LaFe2Si2 (space group I4/mmm) by LAK -> D(E) averaged from about 0.2 eV below to about 0.2 eV above EF 0.604 states/eV per atom
rhombohedral TiTeHI (space group R3m, No. 160) by r²SCAN+D3(BJ) (remark: without LO-TO splitting) -> highest optical phonon frequency at Γ 867 cm⁻¹
tetragonal CdHg4S5 (space group I-4, No. 82) by PET-OMAD-S (machine-learned potential) -> elastic constant C44 23.20 GPa, polycrystalline Poisson's ratio ν (Hill average) 0.385, longitudinal sound speed in the polycrystalline material 3.330 km s⁻¹, vt (polycrystal) 1.440 km s⁻¹, Debye temperature (elastic) 165.2 K
TaAuAl (space group I4mm) by r²SCAN-L -> V/N 16.6 Å³ per atom
cubic Nb4Rh4Sn3Sb (space group P-43m, No. 215), +1% equibiaxial strain in (111) by DFT (r2SCAN) -> lowest ω_opt(Γ) (< 0 if imaginary) 70.58 cm⁻¹
cubic Y3Mg (space group Pm-3m, No. 221) by PET-OMat-S (machine-learned potential) -> V/N 30.2 Å³ per atom
tetragonal TaRhPt2 (space group P4/mmm, No. 123) by DFT (LDA) -> ΔHf -0.71 eV per atom
hexagonal Ga2TeSe (space group P-6m2, No. 187), ε_[11-20] = +1.2%, uniaxial by PET-OMAD-S+D3(BJ) (machine-learned potential) -> V/N 25.4 Å³ per atom
orthorhombic CuAsS (space group Pmn2_1, No. 31) by DFT (r2SCAN) -> D(E) averaged from about 0.2 eV below to about 0.2 eV above EF 0.332 states/eV per atom, polarization-averaged intraband plasma energy 4.050 eV, direction-averaged ρλ 18.46 10⁻¹⁶ Ω m²
orthorhombic Li2Se (space group Fdd2, No. 43) by DFT-PBEsol -> V/N 17.1 Å³ per atom [measured: Li2Se (Fm-3m): volume = 18.05 Å³/atom (diffraction)]
L12 Fe3Ga, -2% equibiaxial strain in (001) by vdW-DF2 -> theoretical band gap 0.00 eV
Y4AsSb3 (space group Cmmm) by hybrid DFT (HSE06) -> theoretical band gap 0.00 eV